HSE06+D3 gives hexagonal perovskite Ba3MgSb2O9 an average volume per atom of 13.8 Å³/atom. As measured, it has a volume of 14.21 Å³/atom (diffraction).

r²SCAN+rVV10 gives spinel FeV2O4 an incompressibility of 207 GPa.

rVV10 predicts that RbOs2O6 β-pyrochlore has a vL of 5.78 km/s, a shear sound velocity of 3.35 km/s and a Debye characteristic temperature of 449 K. Experimentally, it has a Debye temperature of 230 K (beta-pyrochlore, powder, 1 K, calorimetric, specific heat).

rev-vdW-DF2 predicts that LBO (LiB3O5) (space group Pna21) has an average volume per atom of 9.0 Å³/atom. When LiB3O5 (Pna21) is measured, the volume is 8.90 Å³/atom (293 K, diffraction).

HSE06+D3 predicts that TbInO3 (space group P63cm) has a lattice constant a of 6.260 Å and a unit cell dimension c of 12.185 Å. In experiments on it, a = 6.319, c = 12.295 Å (hexagonal YMnO3 type).

B3LYP gives rock salt CaS (remark: without LO-TO splitting) a highest phonon wavenumber at q = 0 (without LO–TO splitting) of 210 cm^-1. As measured, it has a highest zone-centre phonon of 229 cm⁻¹ (single crystal, infrared reflection).

LAK gives tetrahedrite Cu12Sb4S13 an average volume per atom of 20.2 Å³/atom. Measurements on it find a volume of 19.00 Å³/atom (295 K, diffraction).

r²SCAN0 gives tetragonal BaMn2As2 (space group I4/mmm) an average volume per atom of 24.5 Å³/atom.

PBEsol gives spinel CdCr2Se4 (space group Fd-3m) a spin magnetic moment μS on the chromium atom of 2.80 μ_B.

HSEsol gives orthorhombic TiOBr (space group Pmmn) a lattice constant a of 3.468 Å, a unit cell dimension b of 3.751 Å and a unit cell dimension c of 8.827 Å. Measurements on it find a = 3.487, b = 3.787, c = 8.529 Å (diffraction, on the paper's own axes).

optB86b-vdW gives half-Heusler ZrCoSb an average volume per atom of 18.5 Å³/atom.

r²SCAN0 gives cubic Sr2AlNbO6 (space group Fm-3m) a static dielectric constant κ of 24.0. In the lab, Sr2AlNbO6 (Fm-3m) shows a static permittivity of 19 (ceramic, at 8.3 GHz, sintered in oxygen).

r²SCANh gives orthorhombic SrSn2Se4 (space group Fdd2) (lattice parameters and atomic positions from r2SCAN+rVV10) (remark: it relaxed far from the starting structure) a calculated bandgap of 1.97 eV.

HSEsol gives diopside (CaMgSi2O6) (space group C2/c) a formation energy per atom of -3.13 eV per atom. Experiment gives CaMgSi2O6 (C2/c) a formation enthalpy of -3200.5 kJ/mol (diopside, 298 K).

HSE06 predicts that orthorhombic SbSBr (space group Pnma) has a formation energy per atom of -0.46 eV per atom.

vdW-DF2 predicts that TiNi austenite has a formation energy per atom of -0.38 eV per atom. When it is measured, the formation enthalpy is -15.9 kcal/mol (CsCl type, 298 K).